[DFT-PBE] rhombohedral MnO in R-3m, biaxial ε∥ = -2%, (0001) plane: volume per atom = 10.7 Å³/atom; vs expt.: unstrained MnO (Fm-3m): volume = 10.99 Å³/atom (diffraction)
[DFT-PBE] monoclinic Y2GeSiO7 in Pm, biaxial ε∥ = -2%, (001) plane: maximum distance from Y to its first-shell neighbors = 2.555 Å, strain perpendicular to the (001) plane = 1.520 %
[DFT (LDA)] InP in P63mc, on the lattice of InAs (remark: doubtful): c44 = 25.33 GPa, polycrystalline Poisson's ratio ν (Hill average) = 0.193, polycrystalline P-wave velocity = 4.254 km s⁻¹, shear sound speed (polycrystalline) = 2.623 km s⁻¹, Debye temperature (elastic) = 284.9 K; vs expt.: unstrained InP (F-43m): Poisson's ratio = 0.292 (isotropic average of measured elastic constants), longitudinal speed of sound = 5.16 km/s; unstrained InP (zincblende, F-43m): transverse speed of sound = 3.103 km/s (300 K, one of two shear modes), Debye temperature = 420 K (273 K, calorimetric)
[DFT (LDA)] orthorhombic CoNiSi2 in Pmn2_1, [001]–[010] shear strain: +3.38%: electronic density of states near the Fermi level (within about 0.2 eV) = 0.322 states/eV per atom, strain energy per atom = 6.618 meV per atom, shear stress τ = 5.511 GPa
[SevenNet-l3i5 (machine-learned potential)] Li2Ce in Fd-3m: wavenumber of the lowest-lying optical phonon at the Brillouin zone centre (negative if imaginary) = 42.56 1/cm
[BLYP] monoclinic LaScTa2O8 in Cm, +2% [100] uniaxial strain, lateral dimensions fixed: average electron effective mass = 1.58 m_0
[DFT-PBEsol] La2WO6 in I-42m, +2% biaxial strain in the (001) plane: strain energy per atom = 4.410 meV per atom, ⟨σ∥⟩ (tension positive) = 2.265 GPa
[SevenNet-0 (machine-learned potential)] rhombohedral Ti4CrFe2Ir in R3m: wavenumber of the lowest-lying optical phonon at the Brillouin zone centre (negative if imaginary) = 77.34 1/cm
[mBJ] Zn2SnGeO6 in R3, +2% uniaxial strain along [0001], other dimensions held: theoretical direct gap Eg,dir = 3.846 eV
[PBE+D3(BJ)] orthorhombic BrF3 in Cmc2_1, biaxial ε∥ = +0.5%, (001) plane (remark: doubtful): a-axis lattice constant = 5.702 Å, b-axis lattice constant = 7.968 Å; vs expt.: BrF3 (Cmc21): a = 5.315, b = 7.305, c = 6.624 Å (diffraction, on the paper's own axes)
[PET-OMAD-S (machine-learned potential)] tetragonal CsCdIBr2 in P4/mmm: c44 = 10.62 GPa, polycrystalline Poisson's ratio ν (Hill average) = 0.288, polycrystalline P-wave velocity = 3.015 km s⁻¹, shear sound speed (polycrystalline) = 1.645 km s⁻¹, Debye temperature (elastic) = 166.1 K
[PET-OMAD-S (machine-learned potential)] cubic Cs2TlBiF6 in Fm-3m: wavenumber of the lowest-lying optical phonon at the Brillouin zone centre (negative if imaginary) = -79.89 1/cm
[DFT-PBEsol] Al2O3 in R3m, -2.4% uniaxial strain along [0001]: wavenumber of the lowest-lying optical phonon at the Brillouin zone centre (negative if imaginary) = 234.9 1/cm
[SevenNet-l3i5 (machine-learned potential)] tetragonal CdHgO2 in P4/mmm, +2.25% [100] uniaxial strain, lateral dimensions fixed: strain energy per atom = 3.407 meV per atom, uniaxial stress σ (positive in tension) = 3.315 GPa
[BLYP] rhombohedral Ga3Al2Sb5 in R3m, under 6 GPa (remark: doubtful: the gap is so narrow that the bands may be inverted): average electron effective mass = 0.02 m_0
[DFT-PBE] monoclinic Si2GeP4 in P2_1/m, +4.5% [001] uniaxial strain, lateral dimensions fixed: strain energy per atom = 11.98 meV per atom, uniaxial stress σ (positive in tension) = 3.428 GPa
[DFT-r2SCAN] Lu2Ge2O5 in P-3m1: theoretical direct gap Eg,dir = 1.144 eV
[DFT-PBE] Tl2Ga2S3Te, nanosheet (remark: doubtful): ionisation energy = 5.43 eV
[vdW-DF-cx] tetragonal Sc2GaAlN4 in P4/mmm: volume per atom = 10.4 Å³/atom
[DFT-r2SCAN] monoclinic Bi2CuSn in Pm, in the In2CuSn lattice: electronic density of states near the Fermi level (within about 0.2 eV) = 0.493 states/eV per atom
[PW91] HfSSe, nanosheet, +0.8% in-plane biaxial strain: wavenumber of the lowest-lying optical phonon at the Brillouin zone centre (negative if imaginary) = 101.3 1/cm
[SevenNet-0 (machine-learned potential)] rhombohedral GaGeInO4 in R3m: wavenumber of the lowest-lying optical phonon at the Brillouin zone centre (negative if imaginary) = 55.62 1/cm
[DFT-PBE] orthorhombic Ta3VS10 in Pmm2, under 2 GPa: a-axis lattice constant = 4.587 Å, b-axis lattice constant = 8.769 Å, unit-cell parameter c = 7.517 Å, ρ = 5.022 g cm⁻³, mean nearest-neighbour distance = 2.306 Å, distance from tantalum to the closest atom in its first coordination shell = 2.245 Å
[DFT-r2SCAN] trigonal Hf3Nb3C4 in P3m1, under 12 GPa: a-axis lattice constant = 3.148 Å, unit-cell parameter c = 15.55 Å, ρ = 10.73 g cm⁻³, mean nearest-neighbour distance = 2.178 Å, distance from niobium to the closest atom in its first coordination shell = 2.141 Å, maximum distance from Nb to its first-shell neighbors = 2.148 Å
[WC] cubic Au4InP in F-43m: theoretical E_gap = 0.00 eV
[DFT (LDA)] orthorhombic Cd2MnSeTe2 in Imm2, biaxial ε∥ = -2%, (001) plane: magnetic moment = 0.83 μB per atom
[DFT-PBE] Ga2Al2GeO8 in Cm: theoretical direct gap Eg,dir = 2.977 eV
[PET-OMat-S (machine-learned potential)] orthorhombic TaNbC2 in Pmma: formation energy per atom = -0.42 eV atom⁻¹
[DFT-r2SCAN] cubic NbMo in Pm-3m: electronic density of states near the Fermi level (within about 0.2 eV) = 0.571 states/eV per atom, Fermi-surface average of vF = 8.574 10⁵ m/s
[DFT-PBEsol] rhombohedral Ta2MoCo9 in R-3m, -1.6% [0001] uniaxial strain: electronic density of states near the Fermi level (within about 0.4 eV) = 0.965 states/eV per atom, strain energy per atom = 4.266 meV per atom, uniaxial stress σ (positive in tension) = -7.395 GPa
[MS2] monoclinic Ge2COS in Cc, biaxial ε∥ = +0.75%, (001) plane: theoretical E_gap = 1.76 eV
[PET-MAD-S 1.6 (machine-learned potential)] tetragonal K2Na3F5 in I4/mmm: wavenumber of the lowest-lying optical phonon at the Brillouin zone centre (negative if imaginary) = 60.63 1/cm